Calculated properties

compound	symmetry	case	functional	result	measured
Cs₂AgBiCl₆ double perovskite	No. 225	under biaxial strain of -2.4% in the (001) plane, other dimensions fixed	rev-vdW-DF2	energy relative to the unstrained cell 8.484 meV/atom; mean in-plane stress, positive in tension -1.936 GPa	-
MnO	No. 186	lattice fixed to that of CdO	hybrid DFT (HSE06)	computed band gap 0.64 eV	unstrained MnO (Fm-3m): band gap = 4.1 eV (powder, O K-edge x-ray emission and absorption)
Ni₉FeSn₂	No. 71	-	PET-OMat-S (machine-learned potential)	bulk modulus 168 GPa	-
HfTaB₄	No. 191	-	hybrid DFT (HSE06)	energy of formation -0.91 eV/atom	-